First-principles data

## Na2CuF4 (P21/c)
DFT (PBEsol) results
volume: 12.3 Å³/atom
expt.: volume 12.26 Å³/atom (diffraction)

## BiSb₃S₂Te₄ (Cm)
PET-OMAD-S (machine-learned potential) results
volume: 29.5 Å³/atom

## MgPb3 (P-6m2)
EAM (force field) results
volume: 28.3 Å³/atom

## LiZn₂Mn₃O₈ (R3m)
DFT (PBEsol) results
volume: 9.9 Å³/atom

## TiCuAl (P3m1)
EAM (force field) results
volume: 15.7 Å³/atom

## MgCdSn2O6 (Cm)
DFT (LDA) results
volume: 12.6 Å³/atom

## CuAl₃ (Pm-3m)
SevenNet-0 (machine-learned potential) results
volume: 15.0 Å³/atom

## Mn₂ZnS₃ (Immm)
PET-OMat-S (machine-learned potential) results
remark: not the ground state
volume: 17.2 Å³/atom

## Mn3Sn (P63/mmc)
DFT (PBE) results
volume: 13.9 Å³/atom
expt.: volume 15.77 Å³/atom (diffraction)

## thortveitite (Sc₂Si₂O₇)
DFT (PBEsol) results
volume: 11.5 Å³/atom
expt.: volume 11.47 Å³/atom (diffraction)

## CsZnBP₂O₈ (P-1)
DFT (LDA) results
volume: 13.6 Å³/atom
expt.: volume 14.38 Å³/atom (diffraction)

## dhcp Al
DFT (PBE) results
volume: 16.5 Å³/atom
expt.: Al (Fm-3m): volume 16.60 Å³/atom (diffraction)

## KAu4SnGe (Ima2)
PET-OMAD-S (machine-learned potential) results
volume: 22.0 Å³/atom

## CeAlSi (I4₁md)
DFT (PBEsol) results
volume: 20.8 Å³/atom

## BaSrHfZrO6 (F-43m)
MACE-MPA-0 (machine-learned potential) results
volume: 14.8 Å³/atom

## KMgBi (P4/nmm)
BLYP results
volume: 36.1 Å³/atom

## CoPtSi2 (Pmc21)
PET-OMat-S (machine-learned potential) results
volume: 13.5 Å³/atom

## AlGa3P4 (P-43m)
GFN1-xTB (tight binding) results
volume: 22.2 Å³/atom

## Pd₄GeSi (P-6)
DFT (PBE) results
volume: 14.9 Å³/atom

## SnIn (C2/m)
PET-OMAD-S (machine-learned potential) results
volume: 26.0 Å³/atom

## BaAu₅ (P6/mmm)
PET-OMAD-S (machine-learned potential) results
volume: 22.3 Å³/atom
expt.: volume 21.23 Å³/atom (diffraction)

## MnFe₂Co₂Ni₇ (P2/m)
DFT (r2SCAN) results
volume: 11.0 Å³/atom

## Ta₄NbWCN₅ (Pm)
PET-OMat-S (machine-learned potential) results
volume: 11.6 Å³/atom

## LiInTa2N4 (F222)
DFT (PBE) results
volume: 10.8 Å³/atom

## chalcopyrite LiInTe₂ (I-42d)
DFT (PBE) results
volume: 33.9 Å³/atom

## GaScO₃ (C2/m)
SevenNet-l3i5 (machine-learned potential) results
volume: 12.2 Å³/atom

## In₄PAs₃ (Pmm2)
DFT (PBEsol) results
volume: 27.9 Å³/atom

## Hf2ZrSnO8 (Immm)
DFT (PBEsol) results
volume: 12.4 Å³/atom

## Ge
PET-OMAD-S (machine-learned potential) results
volume: 22.8 Å³/atom
expt.: volume 22.64 Å³/atom (298 K, diffraction)

## AuPd₃In (Cm)
DFT (PBEsol) results
volume: 16.2 Å³/atom

## TiPtSe₂Te₂ (Pm)
rev-vdW-DF2 results
volume: 23.9 Å³/atom

## HfPtS₂Te₂ (Pm)
rev-vdW-DF2 results
volume: 24.0 Å³/atom